DFT results

* YMnFeP2 [I-4m2, No. 119]: r2SCAN meta-GGA E_f -0.90 eV per atom
* Ta5Al2Sn [Fmmm, No. 69]: r2SCAN meta-GGA E_f -0.21 eV per atom
* C4H5N3O5 [Cmc2_1, No. 36]: r2SCAN+rVV10 E_f -0.62 eV per atom
* RbNa2Mn3(P2O7)2Cl [C2/c, No. 15]: r2SCAN+U E_f -2.46 eV per atom
* Ni2Pd3Cu [P4/mmm, No. 123]: r2SCAN meta-GGA E_f -0.01 eV per atom
* Y3Co2Zn4 [C2/m, No. 12]: r2SCAN meta-GGA E_f -0.23 eV per atom
* SrCaNiWO6 [Pc, No. 7]: r2SCAN+U E_f -2.61 eV per atom
* Sr2As2O7 [C2/m]: r2SCAN meta-GGA E_f -2.24 eV per atom
* Y2CoIrAl4 [Amm2, No. 38]: r2SCAN meta-GGA E_f -0.70 eV per atom
* SrCo3O6 [C2/m, No. 12]: r2SCAN+U E_f -1.62 eV per atom
* Zr5CdPb3 [P6_3/mcm, No. 193]: r2SCAN meta-GGA E_f -0.35 eV per atom
* K2TaCl6 [Fm-3m]: r2SCAN+rVV10 E_f -1.95 eV per atom [experiment: formation enthalpy = -1684 kJ/mol (powder, 298.15 K, National Bureau of Standards evaluation of thermochemical measurements)]
* Pr(NH2SO3)3·2H2O [P-1, No. 2]: r2SCAN+rVV10 E_f -1.26 eV per atom
* TaZn2In [P4/mmm, No. 123]: r2SCAN meta-GGA E_f 0.00 eV per atom
* GaSbS3 [Pnma, No. 62]: r2SCAN+rVV10 E_f -0.53 eV per atom
* In3SiF7 [Cm]: r2SCAN+rVV10 E_f -2.58 eV per atom
* Na2CaMgSb2 [Pmc2_1, No. 26]: r2SCAN+rVV10 E_f -0.83 eV per atom
* Cr2GeC [R-3m, No. 166]: r2SCAN meta-GGA E_f -0.02 eV per atom
* V5Cr [Cmmm, No. 65]: r2SCAN meta-GGA E_f 0.02 eV per atom
* K3Tb2DyO6 [C2/m, No. 12]: r2SCAN meta-GGA E_f -3.02 eV per atom
* C6H8AgIN2 [P-1, No. 2]: r2SCAN+rVV10 E_f -0.09 eV per atom
* C2H8CdCl2N4S2 [Pmn2_1, No. 31]: r2SCAN+rVV10 E_f -0.46 eV per atom
* Sc3Rh2Ga3Ge [P-62m, No. 189]: r2SCAN meta-GGA E_f -0.79 eV per atom
* K2HfF6 [C2/c]: r2SCAN meta-GGA E_f -3.71 eV per atom